CdZn4Se5 (I-4m2); HSEsol; calculated smallest direct gap: 1.873 eV [experiment: Cd0.2Zn0.8Se (alloy, zincblende, F-43m): band gap = 2.37 eV (film, 300 K, spectroscopic ellipsometry)]